At the revPBE+D3(BJ) level, ZnGeN2 in P3m1 (+2.4% biaxial strain in the (10-10) plane) shows a volume of 12 Å³ per atom. In experiments on unstrained ZnGeN2 (Pna21), the volume is 11.40 Å³/atom (diffraction).
According to DFT (PBE), tetragonal LaNi4B4 in P4_2/n, #86 has a volume of 11 Å³ per atom.